DFT results

Crystal & Symmetry & System & Functional & Remark & Result & measured \\
\hline
triclinic Zr2Mg3Cs2S8 & P-1 & - & MACE-MPA-0+D3(BJ) (machine-learned potential) & without LO-TO splitting & ω_max(Γ) 363 cm^-1 & - \\
tetragonal Ga2Ca3O6 & I4/mmm & at 3 GPa & r2SCAN+D3(BJ)-ATM & - & total (electronic + ionic) dielectric constant 26.5 & - \\
trigonal MgHg5Se2Te4 & P3m1 & - & MACE-MPA-0 (machine-learned potential) & - & atomic volume 34.7 Å³/atom & - \\
tetragonal Mn3Nb2Ti & P4/mmm & -1% uniaxial strain along [100] & r2SCAN+rVV10 & - & N(E) within ~0.2 eV of E_F 0.527 states/eV per atom; spin polarization around the Fermi energy -46.83 %; maximum local spin moment 0.486 μB & - \\
tetragonal Ga2RhRu & P4/mmm & - & BEEF-vdW & - & lowest zone-center optical phonon frequency (negative if imaginary) 88.11 cm^-1 & - \\
tetragonal NbV3 & P4/mmm & on the lattice of V3W & PBEsol & - & average nearest-neighbour interatomic distance 2.606 Å; average nearest-neighbor distance at the 8-coordinate Nb site 2.606 Å & - \\
monoclinic Ag2Au & C2/m & -2.25% biaxial strain in the (001) plane & CHGNet 0.3.0 (machine-learned potential) & without LO-TO splitting & ω_max(Γ) 137 cm^-1 & - \\
tetragonal CuIr2Ti & I4/mmm & - & LDA & - & N(E) within ~0.2 eV of E_F 0.813 states/eV per atom; avg. Fermi velocity v_F 3.906 10⁵ m/s & - \\
monoclinic Zn2Cd2S3Se & Pm & on the lattice of Mg2Zn2S3Se & PBEsol & - & lowest zone-center optical phonon frequency (negative if imaginary) 38.52 cm^-1; mean clamped-ion dielectric constant 6.438; n_∞ (orientational average) 2.537 & - \\
tetragonal Pd5CaSi & P4/mmm & - & SevenNet-l3i5 (machine-learned potential) & - & lowest zone-center optical phonon frequency (negative if imaginary) 84.31 cm^-1 & - \\
La2Mn2O3Te2 & Immm & - & LAK & - & maximum local spin moment 4.345 μB & - \\
monoclinic VNbTiN3 & Cm & - & PBEsol & - & formation energy -1.39 eV/atom & - \\
cubic GaAgSc2 & Fm-3m & - & OFR2 & - & avg. Fermi velocity v_F 3.108 10⁵ m/s & - \\
tetragonal ZnGa2In & P4/mmm & - & WC & - & formation energy 0.11 eV/atom & - \\
orthorhombic IF3 & Cmc2_1 & - & LDA & doubtful; without LO-TO splitting & ω_max(Γ) 551 cm^-1 & - \\
orthorhombic Ni4CoMn & Pmm2 & at 20 GPa & HSE06 & - & calculated E_g 0.00 eV & - \\
HfZr3O8 & C222 & - & PBEsol & - & Debye temperature Θ_D from the average sound velocity 369.8 K & - \\
tetragonal BaSr4S5 & I4/mmm & - & r2SCAN & - & CBM effective mass 0.45 m₀ & - \\
ZnMoO4 & P21/c & -0.5% biaxial strain in the (001) plane & PET-OMAD-S (machine-learned potential) & doubtful: the cell may not be fully relaxed & atomic volume 26.0 Å³/atom & unstrained ZnMoO4 (P-1): volume 14.27 Å³/atom (diffraction) \\
tetragonal SnIn2ZnN4 & I-4 & - & PET-OMAD-S (machine-learned potential) & - & formation energy -0.04 eV/atom & - \\
tetragonal SrGeP2 & I-42d & - & PBEsol & - & Debye temperature Θ_D from the average sound velocity 236.5 K & - \\
2H-AlAgO2 & - & +0.75% uniaxial strain along [1-100] & PBEsol & - & lowest zone-center optical phonon frequency (negative if imaginary) 50.80 cm^-1; lattice thermal conductivity at 300 K, averaged over x, y and z 39.50 W m⁻¹ K⁻¹; κ_L (⊥ c, 300 K) 42.55 W m⁻¹ K⁻¹; c-axis κ_lat at 300 K 33.41 W m⁻¹ K⁻¹; lattice thermal conductivity (κ_xx + κ_yy + κ_zz)/3 at 300 K with one isotope per element 40.01 W m⁻¹ K⁻¹ & - \\
monoclinic Cd3SbClI2 & Pm & - & MACE-MPA-0 (machine-learned potential) & - & Hill-averaged shear modulus G_H 5.36 GPa; VRH Young's modulus 14.17 GPa; VRH Poisson's ratio 0.321; longitudinal acoustic velocity (polycrystalline average) 2.156 km/s; aggregate shear-wave velocity V_S 1.106 km/s; Debye temperature Θ_D from the average sound velocity 107.4 K & - \\
orthorhombic NbSi & Cmcm & - & PBEsol & - & formation energy -0.65 eV/atom & - \\